## CsBa2PI2 in P-6m2
PBEsol+D3(BJ) results
calculated minimum direct band gap: 1.248 eV

## Ga3Al3Sb3Bi2As in Cm, pressurized to 1.5 GPa
DFT-HSE06 results
calculated minimum direct band gap: 0.848 eV

## cubic BaTiO3 in Pm-3m, +0.75% biaxial strain in the (001) plane
GW (G0W0 from LDA) results
calculated minimum direct band gap: 3.225 eV
lab value: unstrained BaTiO3 (Pm-3m): band gap = 3.41 eV (thermal gap from high-temperature equilibrium conductivity (above 600 C), conductivity minimum vs PO2)

## Zn2SiGeSb4 in Pc
MS2 results
calculated minimum direct band gap: 0.359 eV

## PbSnI6 in R3
PBE0@PBE results
calculated minimum direct band gap: 1.906 eV

## fluorite thorium oxide, shear strain of +3.6% between the [001] and [110] directions
DFT-PBEsol results
calculated minimum direct band gap: 4.462 eV
lab value: unstrained ThO2 (fluorite, Fm-3m): band gap = 6.0 eV

## zinc-blende CdTe in F-43m
rSCAN results
calculated minimum direct band gap: 1.131 eV
lab value: band gap = 1.45 eV (298 K)

## Sc2PCl2Br in P2/m
DFT-HSE06 results
calculated minimum direct band gap: 2.284 eV

## alpha-calcium difluoride, (001) in-plane biaxial strain of -2%
HSE06@PBE results
calculated minimum direct band gap: 9.862 eV
lab value: unstrained CaF2 (fluorite, Fm-3m): smallest direct gap = 11.7 eV (single crystal, Γ15-Γ1 interband transition, above exciton peak, reflection spectra)

## GaAl2N3 in P3m1, +3% biaxial strain in the (0001) plane, other dimensions held
PBE+D3(BJ) results
calculated minimum direct band gap: 2.541 eV
lab value: GaAl2N3 (alloy, P63mc): band gap = 4.87 eV (film, optical transmittance and reflectance)

## diarsenic trisulfide in P-1
HSE06@PBE results
calculated minimum direct band gap: 2.650 eV
lab value: As2S3 (phase not stated): smallest direct gap = 2.9 eV (single crystal, 10 K, strong direct-transition edge, optical absorption)

## CuAu-ordered Ga2PAs
DFT-HSE06 results
calculated minimum direct band gap: 2.009 eV
lab value: GaP0.5As0.5 (alloy, F-43m): smallest direct gap = 2.04 eV (polycrystal, 1e+17 carriers per cm³, 300 K, electroreflectance)

## In2AlPAs2 in Cm
HSE06@PBE results
calculated minimum direct band gap: 1.095 eV

## WMoS4 in P-6m2, +1.2% uniaxial strain along [0001]
PBE+D3(BJ) results
calculated minimum direct band gap: 1.556 eV
lab value: unstrained WMoS4 (alloy, P63/mmc): smallest direct gap = 1.92 eV (80 K, reflectance)

## hafnium orthosilicate in F-43m
DFT-HSE06 results
remark: doubtful: the step to a band edge, which was taken from another method's bands, may not hold here
calculated minimum direct band gap: 7.214 eV

## Ga5AlPAs5 in P3m1, under uniaxial strain of +1.5% in the [1-100] direction, other dimensions fixed
HSE06@PBE results
calculated minimum direct band gap: 1.057 eV